DFT results

Compound & Symmetry & Case & observed & Functional & Volume [A^3/atom] \\
\hline
monoclinic C$_2$Cl$_4$S$_2$ & P2$_1$/c & at 3 GPa & - & r2SCAN+D3(BJ) & 18.6 \\
Y2Ag5PtP2 & Fmm2 & - & - & PET-MAD-S 1.6 (machine-learned potential) & 19.4 \\
SrHgSi & P63/mmc & +2.4% uniaxial strain along [0001] & - & SOGGA & 25.5 \\
Ti3V3C4Si2 & P3m1 & - & - & r²SCAN & 11.2 \\
hexagonal tungsten telluride & P$\bar{6}$m2 & - & - & r2SCAN+rVV10 & 28.3 \\
rhombohedral Pd$_3$Se$_2$ & R32 & - & - & r²SCAN & 18.9 \\
HgMg3Te4 & Amm2 & +1% uniaxial strain along [001] & - & SevenNet-l3i5+D3(BJ) (machine-learned potential) & 33.7 \\
KLiBe2Bi2 & P-3m1 & - & - & GGA-PBEsol & 22.8 \\
tetragonal MgNbPt$_2$ & P4/mmm & - & - & optB88-vdW & 16.2 \\
hexagonal silver aluminum oxide & P6$_3$/mmc & - & volume = 11.09 Å³/atom (diffraction) & MS-PBEl & 11.2 \\
tetragonal Cd$_3$Mg$_2$SeTe$_4$ & I$\bar{4}$m2 & - & - & GGA-PBEsol & 32.3 \\
hexagonal Nd$_2$Ni$_2$GeSi & P$\bar{6}$m2 & - & - & GGA-PBEsol & 18.9 \\